First-principles data

Within DFT-r2SCAN, YCo2GeC (Cmcm) is found to have a Co–C nearest-neighbor distance of 1.74 angstrom, a Co–Ge nearest-neighbor distance of 2.39 angstrom and an Y–C nearest-neighbor distance of 2.59 angstrom.

Within DFT-HSE06, NaTlThCl6 (P-31c) is found to have a theoretical band gap of 5.23 eV.

Within DFT-r2SCAN, tetragonal Pt5TiSc4 (P4/mmm) is found to have a N(EF) including spin-orbit coupling of 0.73 per eV per atom and a cohesive energy including spin-orbit coupling of 5.83 eV/atom.

cubic AlNiP (F-43m) was studied in DFT-r2SCAN, where its unscreened free-electron (Drude) plasma energy equals 2.69 eV, its lowest-energy plasmon equals 19.75 eV, its solar absorptance at zero transmittance equals 59 %, its T_vis of a 10 nm film equals 32 % and its ⟨ε2^inter⟩ (800–2500 nm) equals 7.9.

monoclinic Ni2Ba3Sb4 (C2/m) was studied in r2SCAN+rVV10, where its reflectance (λ = 450 nm) equals 33 %, its reflectance (λ = 550 nm) equals 33 %, its reflectance (λ = 633 nm) equals 32 % and its reflectance (λ = 650 nm) equals 32 %.

Within DFT-r2SCAN, monoclinic Co4Si5 (P2_1/m) is found to have a DOS at EF of 0.19 per eV per atom.

Within r2SCAN+rVV10, rhombohedral CuRb3Se2 (R-3c) is found to have a Cu quadrupolar coupling constant CQ (absolute value) of 50.8 MHz, a frequency of the uppermost Cu NQR line of 25.4 MHz, an electric field gradient Vzz at Se of 9.65 ×10²¹ V/m² and an electric field gradient asymmetry η at the selenium nucleus of 0.00.

Within DFT-r2SCAN, trigonal WAlScO6 (P-31c) is found to have an electron effective mass m* of 1.40 mₑ.

Within DFT-r2SCAN, Pd2Zn (P2/m) is found to have a colour parameter L* of 82, an a* of 1, a CIELAB b* of 5 and a chroma in the CIE L*a*b* colour space of 5.

Within r2SCAN+rVV10, monoclinic TiNp2Tl2S6 (C2/m) is found to have a modulus of the Np atomic spin moment with SO coupling of 3.31 μ_B, a modulus of the Ti atomic spin moment with SO coupling of 0.44 μ_B and a total ms (with SOC) of 7.73 μB per formula unit.

monoclinic Y4SiAsSe2 (P2/m) was studied in DFT-r2SCAN, where its real part ε1 of the complex permittivity for 633 nm light equals 6.3 and its imaginary permittivity ε″ at 633 nm equals 8.1.

Within DFT-r2SCAN, Cu3Al (Pmmn) is found to have an electric field gradient Vzz at Al of -0.17 ×10²¹ V/m², an electric field gradient asymmetry η at the aluminum nucleus of 0.02, an Al quadrupolar coupling constant CQ (absolute value) of 0.600 MHz and a frequency of the uppermost Al NQR line of 0.180 MHz.

Within r2SCAN+rVV10, triclinic Ba2SeS6 (P-1) is found to have a S–S nearest-neighbor distance of 2.05 angstrom, a Se–S nearest-neighbor distance of 2.24 angstrom and a Ba–S nearest-neighbor distance of 3.14 angstrom.

orthorhombic Dy3S2Cl5 (Pnma) was studied in DFT-r2SCAN, where its K/G equals 2.77, its vl equals 3.96 km/s, its shear-wave speed cs equals 1.95 km/s, its Debye sound velocity vD equals 2.19 km/s, its Debye temp. equals 229 K and its theoretical minimum κL equals 0.54 W/(m K).

orthorhombic Al2AuCu (Pmm2) was studied in DFT-r2SCAN, where its ⟨q_Bader⟩(Cu) equals -0.96 e, its ⟨q_Bader⟩(Au) equals -2.07 e and its ⟨q_Bader⟩(Al) equals 1.52 e.

Within DFT-r2SCAN, LaMoBO6 (P21/c) is found to have a formation energy relative to the convex hull of 1 meV atom⁻¹, a cohesive energy of 6.47 eV/atom and a density of 4.90 g/cm3.

tetragonal MnVTa2 (P4/mmm) was studied in DFT-r2SCAN, where its resistivity × MFP, worst axis equals 8.17 ×10⁻¹⁶ Ω m².

Within DFT-r2SCAN, Ca5Pd6Si6 (Im-3m) is found to have an average Bader volume of Ca of 13.7 Å3, an average Bader volume of Pd of 20.9 Å3 and an average Bader volume of Si of 22.1 Å3.

tetragonal Al3ZnAu4Ca2 (P-4m2) was studied in DFT-r2SCAN, where its plasma frequency equals 5.36 eV, its RMS Fermi velocity equals 7.00 ×10⁵ m/s, its product of resistivity and mean free path equals 12.5 ×10⁻¹⁶ Ω m², its lowest free-carrier plasma energy equals 4.47 eV, its maximum plasma energy ħω_p equals 5.76 eV and its ρ × λ (best axis) equals 10.7 ×10⁻¹⁶ Ω m².

Within DFT-r2SCAN, monoclinic Al2Au8Y (C2/m) is found to have an electric field gradient Vzz at Y of -4.05 ×10²¹ V/m², an electric field gradient asymmetry η at the yttrium nucleus of 0.09, an electric field gradient Vzz at Al of -1.13 ×10²¹ V/m², an electric field gradient asymmetry η at the aluminum nucleus of 0.80, an Al quadrupolar coupling constant CQ (absolute value) of 4.01 MHz and a frequency of the uppermost Al NQR line of 1.10 MHz.

tetragonal Rh4Mg3As (I4/mmm) was studied in DFT-r2SCAN, where its real part ε1 of the complex permittivity for 633 nm light equals 0.32 and its imaginary permittivity ε″ at 633 nm equals 24.

rhombohedral NpKCl6 (R-3) was studied in r2SCAN+rVV10, where its magnetic moment equals 0.00 μB/atom.

Within r2SCAN+rVV10, orthorhombic Sr6As3O (Cmc2_1) is found to have a formation enthalpy of -1.55 eV/atom.

monoclinic CrMnGeF6 (Cc) was studied in r2SCAN+U, where its hole effective mass along the a axis equals 24 mₑ.

rhombohedral Ga3CuPt2 (R-3c) was studied in DFT-r2SCAN, where its σ_abs/V for a small spherical nanoparticle in water at λ = 400–700 nm equals 18 μm²/μm³ and its σ_abs/V for a small spherical nanoparticle in water at λ = 700–1350 nm equals 5.1 μm²/μm³.

Within r2SCAN+rVV10, tetragonal Tl2RbCsCl8 (I-4) is found to have a formation enthalpy of -1.43 eV/atom.

Within r2SCAN+U, SmCoO3 (Pnma) is found to have an energy separation between the two highest valence bands of 0.00 eV.

Within r2SCAN+rVV10, orthorhombic CoC4N2H4Cl2 (Cmmm) is found to have a ⟨q_Bader⟩(Co) of 1.28 e, a ⟨q_Bader⟩(C) of 0.55 e, a ⟨q_Bader⟩(N) of -1.32 e, a ⟨q_Bader⟩(H) of 0.12 e and a ⟨q_Bader⟩(Cl) of -0.67 e.

trigonal Co3FeTi2 (P-3m1) was studied in DFT-r2SCAN, where its average Bader volume of Ti equals 9.5 Å3, its average Bader volume of Fe equals 12.3 Å3 and its average Bader volume of Co equals 14.9 Å3.

In experiments on AlP3O9 (P21/c), the volume is 13.98 Å³/atom (296 K, diffraction). Within DFT-r2SCAN, monoclinic aluminium metaphosphate (Cc) is found to have an average volume per atom of 11.7 Å³/atom.

orthorhombic SrP8N14 (Cmcm) was studied in DFT-r2SCAN, where its hole eff. mass (b direction) equals 1.8 mₑ, its m*h,∥c equals 4.7 mₑ and its hole effective mass along the a axis equals 6.3 mₑ.

K2CuBr5 (I4mm) was studied in r2SCAN+rVV10 shifted to the HSE06 gap, where its refractive index at 589 nm (E ⊥ c) equals 0.73 and its n (E ∥ c, λ = 589 nm) equals 1.64.